GGA-PBEsol predicts that ordered Ge$_{0.25}$Si$_{0.75}$O$_{2}$ (C2) (biaxial ε$_{∥}$ = -1.6%, (001) plane) has an energy relative to the unstrained cell of 1.829 meV/atom and a mean in-plane stress, positive in tension of -0.830 GPa. GGA-PBEsol predicts that MnFe$_{2}$Pt$_{4}$Ni$_{5}$ (Pmmm) (under uniaxial strain of +1% in the [100] direction) has a magnetic moment of 1.19 μB per atom. GW (G0W0 from PBE) predicts that YAl$_{3}$N$_{4}$ (P3m1) has a calculated band gap of 3.31 eV. r²SCAN gives WTiO$_{4}$ (Pmn2$_{1}$) (8 GPa) a lattice constant a of 2.829 Å, a lattice constant b of 9.441 Å, a lattice constant c of 4.735 Å, a density of 7.764 g/cm³, a mean distance to the nearest neighbour of 1.927 Å and a shortest distance from O to its first shell of neighbours of 1.888 Å. GGA-PBE predicts that 2H-SiC (P63mc) (started as wurtzite) has a volume of 10.7 Å³ per atom. In experiments on it, the volume is 10.34 Å³/atom (diffraction). GGA-PBEsol predicts that Sr$_{2}$ZrRuO$_{6}$ (I4/m) (biaxial ε$_{∥}$ = +3.6%, (001) plane) has a volume of 13.5 Å³ per atom. GGA-PBEsol predicts that PdAuSn8 (C222) (-2.25% biaxial strain in the (001) plane) has a volume of 23.4 Å³ per atom. PET-OMat-S (machine-learned potential) predicts that HfZrAl$_{3}$C$_{4}$ (P$\bar{6}$m2) has a bulk modulus of 189 GPa. AM05 gives CoAgSn$_{2}$ (Pmn2$_{1}$) (remark: doubtful: it includes the strain energy of another functional's geometry) a formation energy of 0.07 eV per atom. r²SCAN gives CsCu$_{2}$Br$_{3}$ (Cmcm) (under uniaxial strain of +1% in the [010] direction) a lattice constant a of 9.665 Å, a lattice constant b of 12.75 Å, a lattice constant c of 5.749 Å, a density of 4.685 g/cm³, a mean distance to the nearest neighbour of 2.670 Å and a shortest distance from Cs to its first shell of neighbours of 3.670 Å. In the lab, CsCu2Br3 (Cmcm) shows a = 9.871, b = 12.348, c = 5.813 Å (diffraction, on the paper's own axes). PBEsol0 predicts that ordered In$_{0.5}$Al$_{0.5}$N (P3m1) has a calculated band gap of 2.54 eV. In the lab, In0.5Al0.5N (alloy, wurtzite, P63mc) shows an optical gap of 2.56 eV (film, sputtered on sapphire, degenerate n-type 10^20-10^21 cm-3, Burstein-Moss shifted). GFN1-xTB (tight binding) gives In3AlN4 (R3m) a volume of 16.1 Å³ per atom. MS2 gives NaLaTi2O6 (I-42m) (+2.4% biaxial strain in the (001) plane) a volume of 11.9 Å³ per atom. SevenNet-0 (machine-learned potential) predicts that ordered PbHf$_{0.5}$Ti$_{0.5}$O$_{3}$ (Amm2) has a volume of 13.9 Å³ per atom. r²SCAN gives Th$_{3}$Si$_{2}$ (P4/mbm) ((100) biaxial strain, ε$_{∥}$ = +2%, ε$_{⊥}$ = 0) a density of states within about 0.2 eV of the Fermi level of 0.848 states/eV per atom, an energy relative to the unstrained cell of 13.48 meV/atom and a mean in-plane stress, positive in tension of 3.947 GPa. GGA-PBE gives VNb$_{2}$CN$_{2}$ (P$\bar{3}$m1) a resistivity times mean free path, ρλ (mean over directions) of 6.884 10⁻¹⁶ Ω m², a resistivity times mean free path, ρλ (in the basal plane) of 6.671 10⁻¹⁶ Ω m² and a resistivity times mean free path, ρλ (along c) of 7.353 10⁻¹⁶ Ω m². GGA-PBEsol predicts that ordered Sc$_{0.6}$In$_{0.4}$N (R$\bar{3}$m) (under uniaxial strain of -1.2% in the [0001] direction) has an electron effective mass of 0.62 electron masses. LDA gives ordered W$_{0.5}$Mo$_{0.5}$Se$_{2}$ (P$\bar{3}$m1) (1.5 GPa) a hole mass (harmonic mean over directions) of 0.933 m_e. GGA-PBE gives Y$_{2}$TaAsO$_{8}$ (Cm) a volume of 12.4 Å³ per atom. EAM (force field) gives Fe$_{2}$PtNi$_{5}$ (Pmmm) ((001) biaxial strain, ε$_{∥}$ = -3%, ε$_{⊥}$ = 0) an energy relative to the unstrained cell of 25.93 meV/atom and a mean in-plane stress, positive in tension of -13.17 GPa. PET-OMat-S (machine-learned potential) gives ordered ZrW$_{0.5}$Mo$_{1.5}$N$_{3}$ (P3m1) a bulk modulus of 293 GPa. GGA-PBE gives Hf$_{2}$TiN$_{3}$ (P$\bar{3}$m1) a density of states within about 0.2 eV of the Fermi level of 0.339 states/eV per atom. r²SCAN predicts that HfRhGe (P$\bar{6}$2m) (biaxial ε$_{∥}$ = -1%, (0001) plane) has a lattice constant a of 6.504 Å, a lattice constant c of 3.959 Å, a density of 12.16 g/cm³, a mean distance to the nearest neighbour of 2.592 Å, a shortest distance from Hf to its first shell of neighbours of 2.768 Å and a longest distance from Hf to its first shell of neighbours of 3.351 Å. As measured, unstrained HfRhGe (P-62m) has a = 6.591, c = 3.882 Å (X-ray powder diffraction). rVV10 gives KAl$_{2}$Ga (F$\bar{4}$3m) (using the KIn$_{2}$Ga cell parameters) a calculated band gap of 0.00 eV.